PBE run on NiFe (P4/nmm), -2% isotropic strain within the (110) plane finished: density of states N(E) averaged over approximately EF ± 0.2 eV = 0.891 states/eV per atom, average band velocity magnitude at EF = 3.016 10⁵ m/s, largest local spin magnetic moment μ_spin = 2.624 Bohr magnetons, total energy per atom referenced to zero strain = 4.787 meV per atom, half-trace of the in-plane stress tensor (compression negative) = -3.499 GPa [lab value: unstrained NiFe (alloy, Fm-3m): ordered moment = 2.6 μB (for Fe, neutron diffuse scattering)]
PBEsol run on ordered Ta0.6Nb0.4C (C2/m), -1.2% isotropic strain within the (010) plane finished: density of states N(E) averaged over approximately EF ± 0.2 eV = 0.322 states/eV per atom, total energy per atom referenced to zero strain = 7.343 meV per atom, half-trace of the in-plane stress tensor (compression negative) = -8.554 GPa
PBE run on CdZn11 (Pmm2), +1% biaxial strain in the (100) plane, other dimensions held finished: calculated band gap = 0.0 eV
PBE run on MnAlO3 (P-1), +2.4% isotropic strain within the (001) plane finished: distance from Mn to its farthest first-shell neighbor = 2.242 Å, out-of-plane strain ε⊥ for the (001) orientation = -1.577 %
PBE run on alpha-quartz SiO2 (P3221), at 1.5 GPa finished: effective mass of electrons = 0.49 m_0 [lab value: SiO2 (amorphous): electron mass = 0.5 m_e (film, tunnelling effective mass, thermally grown thin oxide, Fowler-Nordheim tunnelling)]
PBE run on YAuO2 (P6_3/mmc), +3% isotropic strain within the (0001) plane finished: atomic volume = 18 Å^3/atom
r2SCAN+rVV10 run on B2NP (P-6m2) finished: atomic volume = 12 Å^3/atom
GFN1-xTB (tight binding) run on AlB5N3P3 (C2) finished: effective mass of electrons = 0.73 m_0
PBE run on GaAl6As6Sb (R3m), -1.5% isotropic strain within the (0001) plane finished: out-of-plane strain ε⊥ for the (0001) orientation = 0.739 %
PBE run on Ti2TaNbCo8 (R3m), +4.5% uniaxial strain along [11-20] (remark: doubtful: the average over energy may be far from the value at the Fermi level itself, and can even change the other way) finished: density of states N(E) averaged over approximately EF ± 0.4 eV = 1.390 states/eV per atom
LDA run on AlB5N6 (P-6m2) (remark: doubtful: it includes the strain energy of another functional's geometry) finished: E_f = -1.1 eV atom⁻¹
r2SCAN run on MnSe (F-43m), spins alternating (001) planes finished: largest local spin magnetic moment μ_spin = 4.334 Bohr magnetons, E − EFM (FM-initialized reference) = -134.2 meV per Mn atom
PBEsol run on ordered Mg0.4Zn0.6O (Cm), +4.5% [010]/[001] shear strain finished: mean nearest-neighbour distance = 1.970 Å, shortest O–X distance (X in the first shell) = 1.960 Å, distance from O to its farthest first-shell neighbor = 1.989 Å
rev-vdW-DF2 run on HfWCN (P3m1) finished: density of states N(E) averaged over approximately EF ± 0.2 eV = 0.342 states/eV per atom, average band velocity magnitude at EF = 4.107 10⁵ m/s
PBEsol run on Ca2TiPtO6 (C2/m), under biaxial strain of +1% in the (010) plane, other dimensions fixed finished: mean nearest-neighbour distance = 2.058 Å, shortest Ti–X distance (X in the first shell) = 1.943 Å, distance from Ti to its farthest first-shell neighbor = 2.016 Å
revTPSS run on L11 CoPt (R-3m) finished: magnetization M = 1.1 μB per atom [lab value: CoPt (L1_0, P4/mmm): saturation moment per atom = 0.95 μB (sample only partially ordered, neutron diffraction)]
Stillinger-Weber (force field) run on ordered W0.5Mo0.5Se2, two-dimensional (2D) nanosheet, ε_biax = +3% in plane finished: total energy per atom referenced to zero strain = 23.91 meV per atom, average in-plane stress (tensile positive) = 3.830 N/m
EAM (force field) run on PtAl7 (R-3m) (remark: doubtful: it relaxed to a cell whose proportions differ from the given one's by over 8%) finished: atomic volume = 16 Å^3/atom
PBE+D3(BJ) run on CdCl2-type NiCl2, -3% isotropic strain within the (0001) plane finished: out-of-plane strain ε⊥ for the (0001) orientation = 2.059 %
PBE run on InAlO3 (P6_3/mmc), +0.75% isotropic strain within the (0001) plane finished: effective mass of electrons = 0.27 m_0
PBEsol run on ThNi2Ge2 (I4/mmm), +1.5% isotropic strain within the (001) plane finished: density of states N(E) averaged over approximately EF ± 0.2 eV = 0.540 states/eV per atom, total energy per atom referenced to zero strain = 5.369 meV per atom, half-trace of the in-plane stress tensor (compression negative) = 3.354 GPa
r2SCAN+rVV10 run on GeBiSbTe4 (R-3m), ε = +2% along [1-100], all other strain components zero finished: effective mass of electrons = 0.17 m_0
PET-OMAD-S (machine-learned potential) run on GeHfCSn (R3m) finished: polycrystalline shear modulus in the Voigt-Reuss-Hill approximation = 39.97 GPa, aggregate Young's modulus Y (VRH) = 105.9 GPa, single-crystal elastic constant C11 = 146.2 GPa, single-crystal elastic constant C12 = 63.71 GPa, single-crystal elastic constant C13 = 69.84 GPa, single-crystal elastic constant C33 = 226.4 GPa
WC run on matlockite-type SrFI finished: calculated Eg^dir = 4.326 eV
PBEsol run on SnGe2Si3N8 (Pm), pressure: 10 GPa finished: effective mass of electrons = 0.41 m_0
HSEsol run on Cu2ZnSnS4 (I-42m) finished: calculated band gap = 1.1 eV
PBE run on LuYAl2O6 (P4/mmm) finished: effective mass of electrons = 0.46 m_0
PET-OMAD-S (machine-learned potential) run on SiC (Imm2) finished: atomic volume = 11 Å^3/atom [lab value: SiC (R3m): volume = 10.34 Å³/atom (diffraction)]
PBEsol+U run on Ag2S (Cmcm) (remark: doubtful: it relaxed to a cell whose proportions differ from the given one's by over 8%) finished: Debye temperature from elastic wave velocities = 144.1 K [lab value: Ag2S (α, monoclinic, P21/c): Debye temperature = 70 K]
optB86b-vdW run on MnNiH4 (P4/mmm) (remark: doubtful: a reported test of magnetic order or of stability may not show what is said of it) finished: magnetization M = 0.4 μB per atom
r2SCAN+rVV10 run on Cu2NF (P-4m2), pressure: 10 GPa finished: calculated band gap = 0.0 eV
MACE-MPA-0+D3(BJ) (machine-learned potential) run on Cd2HgZn3S6 (P3m1) finished: polycrystalline shear modulus in the Voigt-Reuss-Hill approximation = 19.29 GPa, aggregate Young's modulus Y (VRH) = 52.62 GPa, single-crystal elastic constant C11 = 90.28 GPa, single-crystal elastic constant C12 = 52.32 GPa, single-crystal elastic constant C13 = 45.12 GPa, single-crystal elastic constant C33 = 118.2 GPa